Calculated properties

According to PET-MAD-S 1.6 (machine-learned potential), copper germanium selenide (P31m) has a Hill-averaged shear modulus GH of 19.50 GPa, a Hill Young's modulus EH of 52.84 GPa, a ΔE (vs. Imm2 phase) of 73.72 meV atom⁻¹, a Poisson's ratio from the Hill-averaged bulk and shear moduli of 0.355, a longitudinal sound speed in the polycrystalline material of 3.955 km s⁻¹ and a polycrystalline transverse sound velocity of 1.876 km s⁻¹. Experiment gives Cu2GeSe3 (Imm2) a transverse speed of sound of 2.41 km/s (298 K, ultrasonic). Experiment gives Cu2GeSe3 (high-temperature cubic, F-43m) a longitudinal speed of sound of 4.02 km/s (polycrystal, ultrasonic).
According to PBEsol, dicesium zinc tetrachloride (I4/mmm) has a volume of 29.9 A^3/atom.
At the PET-OMAD-S+D3(BJ) (machine-learned potential) level, Pb2CdI6 (P-31m) (-0.75% biaxial strain in the (0001) plane) (remark: without LO-TO splitting) shows a maximum zone-center phonon frequency (no LO-TO splitting) of 126 cm-1.
At the r2SCAN level, Cs2Sn2Cl5I (Amm2) (+2% biaxial strain in the (001) plane, other dimensions held) shows a softest optical mode frequency at q = 0 (negative if unstable) of -110.0 cm-1.
According to HSE06, TiZrAg (I4mm) has a density of states N(E) averaged over approximately EF ± 0.2 eV of 0.375 states/eV per atom and a mean Fermi velocity ⟨vF⟩ of 4.815 10⁵ m/s.
According to PBEsol, PbSnS2 (R-3m) (+1.5% biaxial strain in the (0001) plane) has an energy relative to the unstrained structure of 2.714 meV atom⁻¹ and a mean biaxial stress (tension positive) of 1.206 GPa.
At the optB88-vdW level, ScSnSbTe4 (R3m) shows an average electron effective mass of 0.26 m_0.
According to PET-OMat-S (machine-learned potential), In2Ga2N3Sb (R3m) (at 4 GPa) has a volume of 17.2 A^3/atom.
At the PBEsol level, RbSnH (P21/m) (remark: doubtful) shows a mean clamped-ion dielectric constant of 9.221 and an orientationally averaged refractive index in the long-wavelength limit of 3.037.
According to PET-MAD-S 1.6 (machine-learned potential), Li2InCl3 (Immm) has a Hill-averaged shear modulus GH of 12.17 GPa, a Hill Young's modulus EH of 31.78 GPa, a Poisson's ratio from the Hill-averaged bulk and shear moduli of 0.305, a longitudinal sound speed in the polycrystalline material of 3.868 km s⁻¹, a polycrystalline transverse sound velocity of 2.047 km s⁻¹ and a Debye temperature ΘD from the average sound velocity of 241.7 K.
At the SCAN+rVV10 level, CoPdNi4 (P3m1) (-1.2% uniaxial strain along [11-20]) shows a magnetic moment of 0.84 μB per atom.
According to r2SCAN, hexagonal zinc telluride (P63mc) (-0.75% uniaxial strain along [11-20]) (remark: doubtful: the differences between the cells may be largely numerical noise or rounding) has a mean phonon thermal conductivity κph at a temperature of 300 K of 16.88 W/mK, a lattice thermal conductivity κ⊥ (normal to c) at room temperature of 17.20 W/mK, a c-axis lattice thermal conductivity at room temperature of 16.25 W/mK and an average lattice thermal conductivity of the isotopically pure crystal at room temperature of 17.51 W/mK. Experimentally, unstrained ZnTe (F-43m) has a thermal conductivity of 18 W/(m K) (300 K) and a thermal conductivity of 13.21 W/(m K) (295 K, photopyroelectric diffusivity and effusivity).
At the HISS level, NaAlSe2 (C2/c) (+1.6% biaxial strain in the (001) plane) shows a softest optical mode frequency at q = 0 (negative if unstable) of 59.14 cm-1.
At the PBEsol level, In2AlGaP3As (Cm) (+1% biaxial strain in the (010) plane, other dimensions held) (remark: doubtful) shows a static εr of 13.9.
At the optB88-vdW level, RhPd3 (I4/mmm) shows a magnetic moment of 0.00 μB per atom.
According to r²SCAN+D3(BJ), InAlSe3 (C2/m) has a volume of 26.5 A^3/atom.
At the MACE-MPA-0 (machine-learned potential) level, La4SnSe3 (I4/mmm) shows a heat of formation of -1.71 eV/atom.
According to PET-OMat-S (machine-learned potential), LiScSn2O6 (R3) (remark: without LO-TO splitting) has a maximum zone-center phonon frequency (no LO-TO splitting) of 647 cm-1.
At the PBEsol+DMFT level, Sr2CuO3 (Immm) (+2% uniaxial strain along [001], other dimensions held) (remark: doubtful: the run may have ended in a false, metastable or unconverged electronic or spin state) shows a largest persistent d-electron local moment in the paramagnet of 0.161 Bohr magnetons and a mass enhancement m*/m of 1.695.
At the PBEsol level, Zn4SSe2Te (Amm2) (remark: doubtful) shows a static εr of 10.8.
According to PET-MAD-S 1.6 (machine-learned potential), rock-salt tantalum monocarbide (Fm-3m) (+3% uniaxial strain along [111], other dimensions held) (remark: without LO-TO splitting) has a maximum zone-center phonon frequency (no LO-TO splitting) of 486 cm-1.
According to r2SCAN, BaMgZnGa2 (I-4m2) (+1% uniaxial strain along [110]) has a unit-cell parameter a of 4.598 angstrom, a c-axis lattice parameter of 11.28 angstrom, a volumetric mass density of 5.106 g/cm^3, an average nearest-neighbor distance ⟨dNN⟩ of 2.845 angstrom, a smallest first-neighbour distance of gallium of 2.618 angstrom and a maximum first-shell bond length around gallium of 2.751 angstrom.
At the r²SCAN+rVV10 level, Co2NiAl3 (P4/mmm) shows a density of states N(E) averaged over approximately EF ± 0.2 eV of 0.560 states/eV per atom.
According to spline MEAM (force field), open-framework silicon (Si24) (Cmcm) (+0.8% uniaxial strain along [010]) (remark: without LO-TO splitting) has a maximum zone-center phonon frequency (no LO-TO splitting) of 564 cm-1. In the lab, unstrained Si (diamond cubic, Fd-3m) shows a highest zone-centre phonon of 520 cm⁻¹ (single crystal, micro-Raman).
According to r2SCAN, Ta4GeSiN2 (P-6m2) has a heat of formation of -0.60 eV/atom.
According to PBEsol, MgHg2ZnTe2S2 (Fmm2) has a heat of formation of -0.47 eV/atom.
At the r2SCAN level, Zn4Bi2IBr (I-4) shows a theoretical smallest direct gap of 0.532 eV.
At the PBEsol level, Zn3InSnSe2 (R-3m) shows a compression modulus of 61 GPa.
According to optB88-vdW, HfCu3Se2S2 (Cmm2) has a density of states N(E) averaged over approximately EF ± 0.4 eV of 0.689 states/eV per atom.
According to rVV10, tellurobismuthite (bismuth(III) telluride) (+1.5% uniaxial strain along [11-20]) (remark: without LO-TO splitting) has a maximum zone-center phonon frequency (no LO-TO splitting) of 131 cm-1. When unstrained Bi2Te3 (R-3m) is measured, the highest zone-centre phonon is 134 cm⁻¹ (single crystal, 298 K, A1g Raman mode, bulk, Raman spectroscopy).
At the PET-OMAD-S (machine-learned potential) level, Sn3CSi2 (Imm2) (remark: without LO-TO splitting) shows a maximum zone-center phonon frequency (no LO-TO splitting) of 847 cm-1.
At the r2SCAN level, InAlGa2Sb3As (Pm) shows a ⟨dNN⟩ (Sb site, 4-fold coordination) of 2.693 angstrom.